Q: What does HSEsol give for ScInO3 (space group R32)?
A: The computed minimum direct band gap is 4.427 eV.

Q: What does GW (G₀W₀@PBE) give for ruthenium diselenide (space group Pnnm) (uniaxial [010] strain of -2.4%)?
A: The computed minimum direct band gap is 1.195 eV.

Q: What does HSE06@PBE give for GeSi3O8 (space group Cmmm) (+1.5% isotropic strain within the (010) plane)?
A: The computed minimum direct band gap is 5.192 eV.

Task: estimate the HSE06@PBE result for sodium germanate (space group Cmc2_1) (external pressure of 10 GPa).
Answer: computed minimum direct band gap 5.458 eV

Q: What does HSEsol give for an atomically thin sheet of germanium monoselenide (in-plane strain: +0.75%, biaxial)?
A: The computed minimum direct band gap is 1.410 eV.

Q: What does hybrid DFT (HSE06) give for SnSi6Ge7 (space group C2)?
A: The computed minimum direct band gap is 1.479 eV.

Q: What does DFT (LDA) give for Al4TeSe2S (space group P3m1) (-0.75% isotropic strain within the (0001) plane)?
A: The computed minimum direct band gap is 1.307 eV.

Task: estimate the HSE06@PBE result for LiNa5S6 (space group Amm2) (-1.5% isotropic strain within the (001) plane).
Answer: computed minimum direct band gap 2.746 eV

Task: estimate the DFT (PBEsol) result for cesium copper tribromide (space group C222_1).
Answer: computed minimum direct band gap 0.410 eV

Q: What does hybrid DFT (HSE06) give for Pb2ZrTiO6 (space group P4mm) (+2.4% biaxial strain in the (001) plane, other dimensions held)?
A: The computed minimum direct band gap is 3.406 eV.

Task: estimate the HSE03 result for an atomically thin sheet of tungsten diselenide (in the WS2 lattice).
Answer: computed minimum direct band gap 2.598 eV

Task: estimate the GW (G₀W₀@PBEsol) result for naquite (iron monosilicide) (remark: doubtful: the gap is so narrow that the bands may be crossed or inverted).
Answer: computed minimum direct band gap 0.149 eV
In experiments on it, the smallest direct gap is 0.07 eV (cubic FeSi (B20), single crystal, 7 K, spectroscopic ellipsometry).

Task: estimate the HSE06@PBE result for selenium (space group P3_121) (-0.8% isotropic strain within the (0001) plane).
Answer: computed minimum direct band gap 1.000 eV
In experiments on unstrained Se (P3221), the smallest direct gap is 1.95 eV (at an unstated temperature).

Task: estimate the PBE0@PBE result for alpha-Ga4GeO8 (+2% isotropic strain within the (010) plane).
Answer: computed minimum direct band gap 4.593 eV

Q: What does DFT (LDA) give for cubic sodium molybdate ((001) in-plane biaxial strain of +2%, no out-of-plane cell relaxation)?
A: The computed minimum direct band gap is 4.344 eV.
In experiments on unstrained Na2MoO4 (Fd-3m), the optical gap is 4.57 eV (absorption edge from [F(R)hv]^2 plot, UV-Vis diffuse reflectance).

Q: What does r2SCAN+D3(BJ) give for magnesium telluride (space group P6_3mc) (uniaxial [11-20] strain of +3%)?
A: The computed minimum direct band gap is 3.087 eV.
In experiments on unstrained MgTe (F-43m), the band gap is 3.5 eV (quoted in the Experimental column of Table 1).